SevenNet-0+D3(BJ) (machine-learned potential) gives SrLa2Se2F4 (I4/mmm) (on the lattice of SrLa2S2F4) a single-crystal elastic constant C44 of 43.48 GPa, a Voigt-Reuss-Hill Poisson ratio ν$_{VRH}$ of 0.314, a longitudinal wave velocity of the polycrystalline aggregate of 4.926 km s⁻¹, a shear sound speed (polycrystalline) of 2.566 km s⁻¹ and a Debye temperature from elastic constants of 326.9 K. PET-OMAD-S (machine-learned potential) gives TiHfCN (P4/mmm) a single-crystal elastic constant C44 of 141.9 GPa, a Voigt-Reuss-Hill Poisson ratio ν$_{VRH}$ of 0.218, a longitudinal wave velocity of the polycrystalline aggregate of 7.076 km s⁻¹, a shear sound speed (polycrystalline) of 4.250 km s⁻¹ and a Debye temperature from elastic constants of 634.4 K. In the lab, TiHfCN (alloy, Fm-3m) shows a Poisson's ratio of 0.21 (sound velocity). WC predicts that cerium sulfide (CeS) (Fm$\bar{3}$m) has a single-crystal elastic constant C44 of 25.44 GPa, a Voigt-Reuss-Hill Poisson ratio ν$_{VRH}$ of 0.277, a longitudinal wave velocity of the polycrystalline aggregate of 5.064 km s⁻¹, a shear sound speed (polycrystalline) of 2.812 km s⁻¹ and a Debye temperature from elastic constants of 331.9 K. SevenNet-0 (machine-learned potential) gives the Fe-Ni-Ag compound FeNi$_2$Ag (P4/mmm) (remark: doubtful: it relaxed to a cell whose proportions differ from the given one's by over 8%) a single-crystal elastic constant C44 of 71.67 GPa, a Voigt-Reuss-Hill Poisson ratio ν$_{VRH}$ of 0.298, a longitudinal wave velocity of the polycrystalline aggregate of 4.166 km s⁻¹, a shear sound speed (polycrystalline) of 2.236 km s⁻¹ and a Debye temperature from elastic constants of 316.3 K. GGA-PBEsol predicts that MnGe4Se5 (I4) (remark: not the ground state) has a single-crystal elastic constant C44 of 19.59 GPa, a highest spin magnetic moment among all atomic sites of 4.279 μ_B, a Voigt-Reuss-Hill Poisson ratio ν$_{VRH}$ of 0.234, a longitudinal wave velocity of the polycrystalline aggregate of 4.239 km s⁻¹, a shear sound speed (polycrystalline) of 2.498 km s⁻¹ and a Debye temperature from elastic constants of 298.5 K. MACE-MPA-0 (machine-learned potential) predicts that cobalt nickel germanide (Co$_2$NiGe) (P4/mmm) (remark: doubtful: it relaxed to a cell whose proportions differ from the given one's by over 8%) has a single-crystal elastic constant C44 of 116.8 GPa, a Voigt-Reuss-Hill Poisson ratio ν$_{VRH}$ of 0.329, a longitudinal wave velocity of the polycrystalline aggregate of 5.704 km s⁻¹, a shear sound speed (polycrystalline) of 2.880 km s⁻¹ and a Debye temperature from elastic constants of 427.3 K. MACE-MPA-0 (machine-learned potential) predicts that the Sr-Ca-Al compound Sr$_2$CaAl$_7$ (P$\bar{4}$m2) has a single-crystal elastic constant C44 of 23.53 GPa, a Voigt-Reuss-Hill Poisson ratio ν$_{VRH}$ of 0.277, a longitudinal wave velocity of the polycrystalline aggregate of 5.190 km s⁻¹, a shear sound speed (polycrystalline) of 2.885 km s⁻¹ and a Debye temperature from elastic constants of 329.5 K. HSE06 predicts that KHF$_2$ (P6$_3$/mmc) has a single-crystal elastic constant C44 of 2.98 GPa and a longitudinal wave velocity of the polycrystalline aggregate of 3.992 km s⁻¹. SevenNet-0 (machine-learned potential) predicts that Fe9Co2Ni (P4/mmm) has a single-crystal elastic constant C44 of 101.5 GPa, a Voigt-Reuss-Hill Poisson ratio ν$_{VRH}$ of 0.397, a longitudinal wave velocity of the polycrystalline aggregate of 5.747 km s⁻¹, a shear sound speed (polycrystalline) of 2.379 km s⁻¹ and a Debye temperature from elastic constants of 353.8 K. r²SCAN predicts that chromium thallium fluoride (CrTlF$_6$) (R$\bar{3}$) (on the lattice of MoTlF6) (remark: doubtful) has a single-crystal elastic constant C44 of 48.48 GPa, a Voigt-Reuss-Hill Poisson ratio ν$_{VRH}$ of 0.169, a longitudinal wave velocity of the polycrystalline aggregate of 4.340 km s⁻¹, a shear sound speed (polycrystalline) of 2.739 km s⁻¹ and a Debye temperature from elastic constants of 342.8 K. r²SCAN gives Na2ZnSiTe4 (I-4) (at 2 GPa) a single-crystal elastic constant C44 of 13.35 GPa. r²SCAN predicts that Ga$_4$SbN$_3$ (P6$_3$mc) has a single-crystal elastic constant C44 of 61.56 GPa, a Voigt-Reuss-Hill Poisson ratio ν$_{VRH}$ of 0.306, a longitudinal wave velocity of the polycrystalline aggregate of 5.527 km s⁻¹, a shear sound speed (polycrystalline) of 2.923 km s⁻¹ and a Debye temperature from elastic constants of 394.4 K. MACE-MPA-0 (machine-learned potential) predicts that the Fe-Rh-Zn-Sn compound FeRh$_4$Zn$_2$Sn (P4/mmm) has a single-crystal elastic constant C44 of 98.13 GPa, a Voigt-Reuss-Hill Poisson ratio ν$_{VRH}$ of 0.338, a longitudinal wave velocity of the polycrystalline aggregate of 5.090 km s⁻¹, a shear sound speed (polycrystalline) of 2.515 km s⁻¹ and a Debye temperature from elastic constants of 344.5 K. PET-MAD-S 1.6 (machine-learned potential) gives the Ca-Y-Li-Sn compound CaYLi$_2$Sn$_2$ (P$\bar{3}$m1) a single-crystal elastic constant C44 of 28.59 GPa, a Voigt-Reuss-Hill Poisson ratio ν$_{VRH}$ of 0.198, a longitudinal wave velocity of the polycrystalline aggregate of 4.379 km s⁻¹, a shear sound speed (polycrystalline) of 2.687 km s⁻¹ and a Debye temperature from elastic constants of 304.6 K. MACE-MPA-0 (machine-learned potential) gives the Co-Ni compound Co$_3$Ni$_2$ (P4/mmm) a single-crystal elastic constant C44 of 144.6 GPa, a Voigt-Reuss-Hill Poisson ratio ν$_{VRH}$ of 0.281, a longitudinal wave velocity of the polycrystalline aggregate of 6.455 km s⁻¹, a shear sound speed (polycrystalline) of 3.565 km s⁻¹ and a Debye temperature from elastic constants of 532.6 K. PET-OMat-S (machine-learned potential) predicts that the Sc-Os-Ni compound Sc$_2$OsNi (P4/mmm) has a single-crystal elastic constant C44 of 47.93 GPa, a Voigt-Reuss-Hill Poisson ratio ν$_{VRH}$ of 0.306, a longitudinal wave velocity of the polycrystalline aggregate of 4.811 km s⁻¹, a shear sound speed (polycrystalline) of 2.544 km s⁻¹ and a Debye temperature from elastic constants of 333.5 K. PET-MAD-S 1.6 (machine-learned potential) predicts that Hg4SSe2Te (R3m) has a single-crystal elastic constant C44 of 10.79 GPa, a Voigt-Reuss-Hill Poisson ratio ν$_{VRH}$ of 0.367, a longitudinal wave velocity of the polycrystalline aggregate of 2.835 km s⁻¹, a shear sound speed (polycrystalline) of 1.299 km s⁻¹ and a Debye temperature from elastic constants of 139.9 K. PET-OMat-S (machine-learned potential) gives the Co-Pt-Ni compound CoPtNi$_2$ (P4/mmm) a single-crystal elastic constant C44 of 131.0 GPa, a Voigt-Reuss-Hill Poisson ratio ν$_{VRH}$ of 0.277, a longitudinal wave velocity of the polycrystalline aggregate of 4.956 km s⁻¹, a shear sound speed (polycrystalline) of 2.754 km s⁻¹ and a Debye temperature from elastic constants of 397.3 K. MACE-MPA-0 (machine-learned potential) predicts that V2MoCrN4 (P-6m2) has a single-crystal elastic constant C44 of 104.9 GPa, a Voigt-Reuss-Hill Poisson ratio ν$_{VRH}$ of 0.316, a longitudinal wave velocity of the polycrystalline aggregate of 7.910 km s⁻¹, a shear sound speed (polycrystalline) of 4.102 km s⁻¹ and a Debye temperature from elastic constants of 655.6 K. PET-OMat-S (machine-learned potential) predicts that the Hf-Rh-Zn compound Hf$_2$Rh$_2$Zn (P4/mbm) has a single-crystal elastic constant C44 of 46.48 GPa and a Voigt-Reuss-Hill Poisson ratio ν$_{VRH}$ of 0.418. MACE-MPA-0 (machine-learned potential) predicts that platinum boride (Pt$_2$B) (P6$_3$/mmc) has a single-crystal elastic constant C44 of 21.70 GPa and a Voigt-Reuss-Hill Poisson ratio ν$_{VRH}$ of 0.451. PET-OMat-S (machine-learned potential) predicts that TaGeAs (P4/nmm) has a single-crystal elastic constant C44 of 77.33 GPa, a Voigt-Reuss-Hill Poisson ratio ν$_{VRH}$ of 0.258, a longitudinal wave velocity of the polycrystalline aggregate of 4.873 km s⁻¹, a shear sound speed (polycrystalline) of 2.781 km s⁻¹ and a Debye temperature from elastic constants of 355.9 K. r²SCAN predicts that the Fe-Al compound Fe$_2$Al$_3$ (P$\bar{3}$m1) (remark: not the ground state; doubtful) has a single-crystal elastic constant C44 of 67.31 GPa, an orbital magnetic moment of the most magnetic element of 0.059 μ_B, a Voigt-Reuss-Hill Poisson ratio ν$_{VRH}$ of 0.257, a longitudinal wave velocity of the polycrystalline aggregate of 6.784 km s⁻¹, a shear sound speed (polycrystalline) of 3.881 km s⁻¹ and a Debye temperature from elastic constants of 524.3 K. MACE-MPA-0 (machine-learned potential) gives CrW$_3$C$_2$N$_2$ (P$\bar{6}$m2) a single-crystal elastic constant C44 of 168.3 GPa, a Voigt-Reuss-Hill Poisson ratio ν$_{VRH}$ of 0.317, a longitudinal wave velocity of the polycrystalline aggregate of 6.912 km s⁻¹, a shear sound speed (polycrystalline) of 3.575 km s⁻¹ and a Debye temperature from elastic constants of 555.6 K. MACE-MPA-0 (machine-learned potential) gives the Nb-Fe-Co compound Nb$_2$Fe$_3$Co (R$\bar{3}$m) a single-crystal elastic constant C44 of 43.88 GPa, a Voigt-Reuss-Hill Poisson ratio ν$_{VRH}$ of 0.364, a longitudinal wave velocity of the polycrystalline aggregate of 5.243 km s⁻¹, a shear sound speed (polycrystalline) of 2.426 km s⁻¹ and a Debye temperature from elastic constants of 344.3 K. PET-OMat-S (machine-learned potential) gives the Pd-Cu-In compound PdCu$_2$In$_2$ (R$\bar{3}$m) a single-crystal elastic constant C44 of 16.08 GPa, a Voigt-Reuss-Hill Poisson ratio ν$_{VRH}$ of 0.408, a longitudinal wave velocity of the polycrystalline aggregate of 3.687 km s⁻¹, a shear sound speed (polycrystalline) of 1.456 km s⁻¹ and a Debye temperature from elastic constants of 192.2 K. PET-MAD-S 1.6 (machine-learned potential) gives SnPb$_5$Se$_5$Te (P3m1) a single-crystal elastic constant C44 of 36.11 GPa, a Voigt-Reuss-Hill Poisson ratio ν$_{VRH}$ of 0.292, a longitudinal wave velocity of the polycrystalline aggregate of 3.127 km s⁻¹, a shear sound speed (polycrystalline) of 1.696 km s⁻¹ and a Debye temperature from elastic constants of 181.0 K. MACE-MPA-0 (machine-learned potential) predicts that the W-Fe-Ni compound WFe$_2$Ni (P4/mmm) has a single-crystal elastic constant C44 of 159.3 GPa, a Voigt-Reuss-Hill Poisson ratio ν$_{VRH}$ of 0.298, a longitudinal wave velocity of the polycrystalline aggregate of 5.893 km s⁻¹, a shear sound speed (polycrystalline) of 3.162 km s⁻¹ and a Debye temperature from elastic constants of 461.7 K. PET-OMat-S (machine-learned potential) gives the Mg-Pt-Au compound Mg$_2$Pt$_9$Au (P4/mmm) a single-crystal elastic constant C44 of 75.30 GPa, a Voigt-Reuss-Hill Poisson ratio ν$_{VRH}$ of 0.356, a longitudinal wave velocity of the polycrystalline aggregate of 3.902 km s⁻¹, a shear sound speed (polycrystalline) of 1.843 km s⁻¹ and a Debye temperature from elastic constants of 246.6 K. PET-OMat-S (machine-learned potential) gives copper cobalt germanide (CuCo$_5$Ge$_3$) (P6$_3$/mcm) a single-crystal elastic constant C44 of 34.40 GPa, a Voigt-Reuss-Hill Poisson ratio ν$_{VRH}$ of 0.369, a longitudinal wave velocity of the polycrystalline aggregate of 5.273 km s⁻¹, a shear sound speed (polycrystalline) of 2.401 km s⁻¹ and a Debye temperature from elastic constants of 354.3 K. MACE-MPA-0 (machine-learned potential) gives BaFePtO6 (P-31c) a single-crystal elastic constant C44 of 29.89 GPa, a Voigt-Reuss-Hill Poisson ratio ν$_{VRH}$ of 0.316, a longitudinal wave velocity of the polycrystalline aggregate of 4.394 km s⁻¹, a shear sound speed (polycrystalline) of 2.277 km s⁻¹ and a Debye temperature from elastic constants of 304.7 K. SOGGA predicts that mercury sulfide (HgS) (R3m) has a single-crystal elastic constant C44 of 13.17 GPa, a Voigt-Reuss-Hill Poisson ratio ν$_{VRH}$ of 0.384, a longitudinal wave velocity of the polycrystalline aggregate of 3.281 km s⁻¹, a shear sound speed (polycrystalline) of 1.422 km s⁻¹ and a Debye temperature from elastic constants of 163.2 K. In the lab, HgS (cinnabar, P3121) shows a longitudinal speed of sound of 2.4 km/s and a transverse speed of sound of 1.27 km/s. In the lab, HgS (phase not stated) shows a Debye temperature of 152 K (calorimetric, extrapolated to 0 K).